Computed values

SnAl2 [Immm], biaxially strained by +1.6% in the (010) plane by PBE+SOC -> calculated band gap 0.00 eV
2H-WSSe [P63mc] by PBE+D3(BJ) -> lattice constant a 3.215 Å, lattice constant c 12.44 Å, density 8.796 g/cm³, mean distance to the nearest neighbour 2.451 Å, shortest distance from Se to its first shell of neighbours 2.531 Å, longest distance from Se to its first shell of neighbours 2.531 Å
ordered CuAl0.5Ga0.5S2 [I-4] by PBEsol -> calculated band gap 1.26 eV
trirutile MgTa2O6 by PBEsol -> lattice constant a 4.727 Å, lattice constant c 9.178 Å, density 7.808 g/cm³, mean distance to the nearest neighbour 1.990 Å [lab value: a = 4.713, c = 9.187 Å (trirutile)]
Cr3CAs [Cmcm] by PBE -> volume 11.3 Å³ per atom
Sn5S3Se7 [Cm] by PBE+D3(BJ) -> volume 24.6 Å³ per atom
BiMnS3 [C2/m] by rev-vdW-DF2 -> net moment 0.00 μB per atom
Zr2Ag [I4/mmm] by AM05 -> volume 20.6 Å³ per atom [lab value: volume = 21.08 Å³/atom (diffraction)]
ordered AlP0.5As0.5 [R3m], under uniaxial strain of +3% in the [0001] direction by PBEsol -> lattice constant a 3.918 Å, lattice constant c 19.89 Å, density 3.012 g/cm³, mean distance to the nearest neighbour 2.413 Å, shortest distance from As to its first shell of neighbours 2.441 Å, longest distance from As to its first shell of neighbours 2.498 Å
ordered Hf0.5Zr0.5Cl4 [P2], under an applied pressure of 4 GPa by r2SCAN -> calculated smallest direct gap 3.631 eV
BaCaFeH6 [F-43m] by SevenNet-0 (machine-learned potential) -> bulk modulus 39 GPa
Pt2Si [I4/mmm], at 5 GPa by PBE -> change in volume -2.259 %
full-Heusler MnRh2Ge by AM05 -> lowest optical phonon at the zone centre (negative if imaginary) 165.2 cm⁻¹
Ni4As3Bi [Pmm2] by MACE-MPA-0 (machine-learned potential) -> bulk modulus 118 GPa
CaRuO3 [I4/mcm] by LDA (remark: doubtful) -> volume 11.0 Å³ per atom [lab value: CaRuO3 (Pnma): volume = 11.29 Å³/atom (diffraction)]
BaPb2Ti3O9 [Cmmm] by PBE (remark: without LO-TO splitting) -> top optical phonon 706 cm⁻¹
high quartz (SiO2) by MACE-MPA-0 (machine-learned potential) -> energy relative to the P41212 structure 12.19 meV/atom
AuGaF4 [Cmmm] by r²SCAN+D3(BJ)-ATM -> calculated band gap 0.66 eV
LiCuO [Cmcm] by r2SCAN (remark: doubtful: it includes the strain energy of another functional's geometry) -> energy relative to the Cmme structure -47.28 meV/atom
NaAg4Sb2 [R-3m] by r2SCAN -> density of states within about 0.2 eV of the Fermi level 0.269 states/eV per atom
In3PAs2 [P3m1], biaxially strained by +1.5% in the (0001) plane by RPBE -> volume 30.5 Å³ per atom
Ti4V3MoN4 [Pmm2], biaxially strained by +3% in the (010) plane by PBEsol -> density of states within about 0.4 eV of the Fermi level 0.765 states/eV per atom, energy relative to the unstrained cell 29.11 meV/atom, mean in-plane stress, positive in tension 12.46 GPa
HfPtS4 [P2/m] by rev-vdW-DF2 (remark: doubtful: it includes the strain energy of another functional's geometry) -> energy of formation -1.09 eV per atom
ordered Hf0.5Zr0.5O2 [P21] by CHGNet 0.3.0+D3(BJ) (machine-learned potential) -> volume 11.7 Å³ per atom